We ran PBEsol on polar orthorhombic HfO₂ in Pca2₁, orthorhombic and found that its lattice constant a is 5.205 Å, its lattice constant b is 4.998 Å, its lattice constant c is 5.021 Å, its density is 10.70 g/cm³ and its mean distance to the nearest neighbour is 2.054 Å. Experiment gives HfO2 (phase not stated) a density of 10.2 g/cm³.
When lonsdaleite (C) in P6₃/mmc, hexagonal (ε_biax = +1% in the (0001) plane) is calculated with PBEsol, the lattice constant a is 2.523 Å, the lattice constant c is 4.159 Å, the density is 3.480 g/cm³, the mean distance to the nearest neighbour is 1.547 Å, the shortest distance from C to its first shell of neighbours is 1.547 Å and the longest distance from C to its first shell of neighbours is 1.558 Å. Measurements on unstrained C (P63/mmc) find a = 2.52, c = 4.12 Å (diffraction). Measurements on unstrained C (phase not stated) find a density of 3.52 g/cm³ (single crystal, 298 K, listed as crystal).
We ran LDA on Na₂TaNbO₆ in P4/m, tetragonal and found that its hole mass (harmonic mean over directions) is 1.655 m_e.
We ran PBE on RbAgO in I4/mmm (-1.5% biaxial strain in the (001) plane) and found that its mean electron mass is 0.55 electron masses.
When GaAlP₂ in P3m1, trigonal is calculated with PBE, the lattice constant a is 3.884 Å, the lattice constant c is 6.390 Å, the density is 3.155 g/cm³ and the mean distance to the nearest neighbour is 2.382 Å.
When ZnY₆Ag in P6̄m2, hexagonal is calculated with SevenNet-l3i5 (machine-learned potential), the volume is 27.4 Å³ per atom.
We ran r2SCAN on Li2Mn3SbO8 in P31c and found that its largest spin moment on one atom is 3.760 μB.
We ran PBE+D3(BJ) on Ga₄Te₂SeS in P3m1, trigonal (ε_biax = -1.2% in the (0001) plane) and found that its lattice constant a is 3.855 Å, its lattice constant c is 16.20 Å, its density is 5.139 g/cm³, its mean distance to the nearest neighbour is 2.485 Å, its shortest distance from S to its first shell of neighbours is 2.423 Å and its longest distance from S to its first shell of neighbours is 2.423 Å.
We ran PBE0 on InAlN₂ in P3m1, trigonal (ε_biax = +0.5% in the (0001) plane) and found that its theoretical smallest direct gap is 2.623 eV. As measured, Al0.5In0.5N (alloy, wurtzite, P63mc) has an optical gap of 2.56 eV (film, sputtered on sapphire, degenerate n-type 10^20-10^21 cm-3, Burstein-Moss shifted).
We ran PBEsol on SiGe in Cm, monoclinic (ε_biax = -3% in the (010) plane) and found that its lattice constant a is 19.80 Å, its lattice constant b is 4.005 Å, its lattice constant c is 6.599 Å, its density is 4.068 g/cm³, its mean distance to the nearest neighbour is 2.352 Å and its shortest distance from Si to its first shell of neighbours is 2.318 Å.
When InAl2GaPAs3 in Pm is calculated with PBE, the theoretical smallest direct gap is 0.805 eV.
When C₃Si₂ in R3m, rhombohedral (ε_biax = +0.5% in the (0001) plane) is calculated with GFN1-xTB (tight binding), the mean electron mass is 0.62 electron masses.
We ran LDA on rutile GeO₂ in P4₂/mnm, tetragonal and found that its shear modulus (Hill average) is 142.6 GPa, its Young's modulus (Hill average) is 359.9 GPa, its elastic constant C11 is 325.2 GPa, its elastic constant C12 is 196.0 GPa and its elastic constant C13 is 178.3 GPa. As measured, GeO2 (P42/mnm) has a shear modulus of 150 GPa (tetragonal), a Young's modulus of 378 GPa (tetragonal), a C11 of 337.2 GPa (rutile structure, 298 K), a C12 of 188.2 GPa (rutile structure, 298 K) and a C13 of 187.4 GPa (single crystal, ultrasonics).
We ran EAM (force field) on W₂PtAl₅ in P4/mmm, tetragonal and found that its elastic constant C44 is 36.65 GPa and its Poisson's ratio (Hill average) is 0.394.
We ran GFN1-xTB (tight binding) on WMoS4 in P-6m2 (+1.2% uniaxial strain along [11-20]) and found that its volume is 17.4 Å³ per atom.
We ran PBEsol on Cd₄Se₃Te in P3m1, trigonal (+3% uniaxial deformation along [0001], cell otherwise fixed) and found that its lowest optical phonon at the zone centre (negative if imaginary) is 26.31 cm⁻¹.
When Ge₃SnZr₂O₉ in Cmmm, orthorhombic (at a pressure of 12 GPa) is calculated with optB88-vdW, the mean electron mass is 0.39 electron masses.
We ran PBEsol on AgAu2In in F-43m and found that its energy of formation is -0.10 eV per atom.
When B₂CSe in P3m1, trigonal is calculated with LAK, the hole mass (harmonic mean over directions) is 0.344 m_e.
We ran PBE on SrPbTiSnO₆ in P4mm, tetragonal (remark: doubtful) and found that its hole mass (harmonic mean over directions) is 1.408 m_e.
When WPN₃ in Amm2, orthorhombic (ε_biax = +2% in the (010) plane) is calculated with WC, the theoretical band gap is 0.00 eV.
We ran PBE+rVV10L on Ba₂GaTaO₆ in P4/mmm, tetragonal (ε_biax = -1.2% in the (100) plane) and found that its energy relative to the unstrained cell is 3.979 meV/atom and its mean in-plane stress, positive in tension is -3.657 GPa.
When TaWC in P3m1 is calculated with PBEsol, the density of states within about 0.2 eV of the Fermi level is 0.326 states/eV per atom, the mean Fermi velocity is 6.764 10⁵ m/s, the Drude plasma energy (mean over directions) is 5.754 eV, the Drude plasma energy (in the basal plane) is 5.533 eV, the Drude plasma energy (along c) is 6.173 eV and the resistivity times mean free path, ρλ (mean over directions) is 10.99 10⁻¹⁶ Ω m².
When BaFe2ZrO6 in R3 is calculated with PBE, the volume is 12.7 Å³ per atom.